[r2SCAN] Zn₄CdSe₂Te₃ (Cm, No. 8), Sb at the Te position (Sb_Te) (site 1 of 3), 5.56% Sb doping: lattice parameter a = 22.12 Å, b-axis lattice constant = 4.224 Å, lattice constant c = 6.074 Å, average distance from the dopant site to its 4 nearest neighbors = 2.592 Å, change in cell volume per atom = -0.106 %
[r2SCAN] AlZrSr₂O₆ (Fm3̄m, No. 225), Hf at the Zr position (Hf_Zr), 1 out of 4: lattice parameter a = 7.925 Å, average distance from the dopant site to its 6 nearest neighbors = 2.060 Å, change in cell volume per atom = -0.244 %
[r2SCAN] Zn₆Ti₂Sc (P6/mmm, No. 191): lattice parameter a = 7.365 Å, lattice constant c = 2.979 Å, D_calc = 6.324 g/cm^3, avg. NN distance r_NN = 2.557 Å, smallest interatomic separation = 2.399 Å
[r2SCAN] AlGaScN₃ (P6₃mc, No. 186), P at the N position (P_N) (next to 3 Al and 1 Sc), 1 out of 18: lattice parameter a = 3.296 Å, lattice constant c = 15.89 Å, average distance from the dopant site to its 4 nearest neighbors = 2.383 Å, change in cell volume per atom = 3.429 %
[HSE06] Ag₃Cs₃P₂ (R3̄m, No. 166): lattice parameter a = 6.462 Å, lattice constant c = 21.59 Å, D_calc = 5.004 g/cm^3, avg. NN distance r_NN = 2.933 Å, average nearest-neighbor distance around P (CN = 3) = 2.450 Å
[r2SCAN] Ga₇NAs₆ (I4̄m2, No. 119), In at the Ga position (In_Ga) (site 2 of 4), 1 out of 14: lattice parameter a = 3.925 Å, lattice constant c = 38.48 Å, average distance from the dopant site to its 4 nearest neighbors = 2.574 Å, change in cell volume per atom = 1.727 %
[r2SCAN] Ba4In2O (P21/m), C substituting for O, 1 in 4: lattice parameter a = 8.470 Å, b-axis lattice constant = 7.541 Å, lattice constant c = 9.300 Å, average distance from the dopant site to its 4 nearest neighbors = 2.559 Å, change in cell volume per atom = 0.521 %
[PBEsol] Al₂Cr₃WC₂ (P3m1, No. 156): lattice parameter a = 2.865 Å, lattice constant c = 12.85 Å, D_calc = 7.598 g/cm^3, avg. NN distance r_NN = 2.142 Å, smallest interatomic separation = 1.942 Å
[r2SCAN] Zn₂Ta (P6₃/mmc, No. 194): lattice parameter a = 5.007 Å, lattice constant c = 8.038 Å; vs experimental value: a = 5.07, c = 8.21 Å (MgZn2 type (C14))
[r2SCAN] IrFe₂Zr₃ (P4/mmm, No. 123): lattice parameter a = 3.219 Å, lattice constant c = 9.796 Å, D_calc = 9.446 g/cm^3, avg. NN distance r_NN = 2.771 Å, smallest interatomic separation = 2.741 Å
[r2SCAN] NiHf₆Si₂ (P6̄2m, No. 189), Al at the Si position (Al_Si), 1 out of 6: lattice parameter a = 7.528 Å, lattice constant c = 3.424 Å, average distance from the dopant site to its 9 nearest neighbors = 2.905 Å, change in cell volume per atom = 0.794 %
[r2SCAN] Al₄Cu (I4/mmm, No. 139), Ge at the Al position (Ge_Al) (next to 8 Al and 4 Cu), 5% Ge doping: lattice parameter a = 2.804 Å, lattice constant c = 18.91 Å, average distance from the dopant site to its 12 nearest neighbors = 2.773 Å, change in cell volume per atom = 0.662 %
[r2SCAN] delafossite PdCoO2 (R-3m), Bi substituting for Co, 14.3% Bi: lattice parameter a = 2.911 Å, lattice constant c = 17.99 Å, average distance from the dopant site to its 6 nearest neighbors = 2.203 Å, change in cell volume per atom = 7.574 %
[r2SCAN] Hf3Ti4N7 (R3m), O substituting for N (site 1 of 7), 4.76% O: lattice parameter a = 3.096 Å, lattice constant c = 52.89 Å, average distance from the dopant site to its 6 nearest neighbors = 2.294 Å, change in cell volume per atom = 0.180 %
[r2SCAN] AlMo₁₄W (P4/mmm, No. 123): lattice parameter a = 6.292 Å, lattice constant c = 6.296 Å
[r2SCAN] Al₄W (Cm, No. 8), Ga at the Al position (Ga_Al) (site 4 of 7), 1 out of 24: lattice parameter a = 5.242 Å, b-axis lattice constant = 17.70 Å, lattice constant c = 5.205 Å, average distance from the dopant site to its 10 nearest neighbors = 2.779 Å, change in cell volume per atom = 0.133 %
[r2SCAN] VRh (P4/mmm), Zr substituting for V, 1 in 16: lattice parameter a = 2.739 Å, lattice constant c = 3.641 Å, average distance from the dopant site to its 12 nearest neighbors = 2.791 Å, change in cell volume per atom = 1.950 %
[r2SCAN] dititanium carbide (Ti₂C) (I4₁/amd, No. 141), Ta at the Ti position (Ta_Ti), 1 out of 16: lattice parameter a = 6.103 Å, lattice constant c = 8.630 Å, average distance from the dopant site to its 3 nearest neighbors = 2.135 Å, change in cell volume per atom = 0.380 %
[r2SCAN] Zn2SiO4-V (Imma), Co substituting for Si, 1 in 4: lattice parameter a = 5.769 Å, b-axis lattice constant = 11.62 Å, lattice constant c = 8.381 Å, average distance from the dopant site to its 4 nearest neighbors = 1.811 Å, change in cell volume per atom = 1.542 %
[r2SCAN] LaTiAlGe2 (I-4m2): lattice parameter a = 4.111 Å, lattice constant c = 12.03 Å
[r2SCAN] KBC₄N₄ (I4₁/a, No. 88): lattice parameter a = 6.993 Å, lattice constant c = 14.19 Å; vs experimental value: a = 6.976, c = 14.21 Å (single crystal, single-crystal X-ray diffraction)
[HSE06] B-ditantalum pentoxide (C2/c, No. 15), Sb at the Ta position (Sb_Ta), 1 out of 8: lattice parameter a = 12.83 Å, b-axis lattice constant = 4.862 Å, lattice constant c = 5.520 Å, average distance from the dopant site to its 6 nearest neighbors = 1.981 Å, change in cell volume per atom = -0.459 %
[r2SCAN] Co4InSe8 (F-43m): lattice parameter a = 10.23 Å
[r2SCAN] Au5Ag6Sn (Immm): lattice parameter a = 4.063 Å, b-axis lattice constant = 8.488 Å, lattice constant c = 12.41 Å, D_calc = 13.59 g/cm^3, avg. NN distance r_NN = 2.885 Å, smallest interatomic separation = 2.872 Å
[r2SCAN] TiTa₂SiC₄ (P3m1, No. 156): lattice parameter a = 3.290 Å, lattice constant c = 11.04 Å, D_calc = 7.796 g/cm^3, avg. NN distance r_NN = 1.992 Å, smallest interatomic separation = 1.931 Å
[HSE06] ZnHgSSe (P222₁, No. 17), Te at the Se position (Te_Se), 25% Te doping: lattice parameter a = 5.830 Å, b-axis lattice constant = 5.909 Å, lattice constant c = 5.833 Å, average distance from the dopant site to its 4 nearest neighbors = 2.670 Å, change in cell volume per atom = 2.874 %
[r2SCAN] Cu₄Zn (C2/m, No. 12): lattice parameter a = 4.445 Å, b-axis lattice constant = 2.570 Å, lattice constant c = 10.48 Å, D_calc = 8.949 g/cm^3, avg. NN distance r_NN = 2.532 Å, average nearest-neighbor distance around Zn (CN = 12) = 2.580 Å
[r2SCAN] TiZrTe₃ (P2₁/m, No. 11): lattice parameter a = 7.190 Å, b-axis lattice constant = 3.965 Å, lattice constant c = 9.910 Å, D_calc = 6.344 g/cm^3, avg. NN distance r_NN = 2.809 Å, β (conventional cell) = 104.7 degrees
[r2SCAN] SnPd₆Te₂ (Cm, No. 8): lattice parameter a = 5.734 Å, b-axis lattice constant = 5.733 Å, lattice constant c = 10.78 Å
[r2SCAN] Al₈ZnNi₆ (R3̄, No. 148), Cd at the Al position (Cd_Al) (11-fold site), 1 out of 16: lattice parameter a = 6.956 Å, lattice constant c = 14.73 Å, average distance from the dopant site to its 11 nearest neighbors = 2.732 Å, change in cell volume per atom = 1.463 %
[r2SCAN] HgCd₆Se₇ (R3m, No. 160): lattice parameter a = 4.344 Å, lattice constant c = 74.40 Å
[r2SCAN] In3Al3N2As4 (P3m1): lattice parameter a = 3.896 Å, lattice constant c = 19.17 Å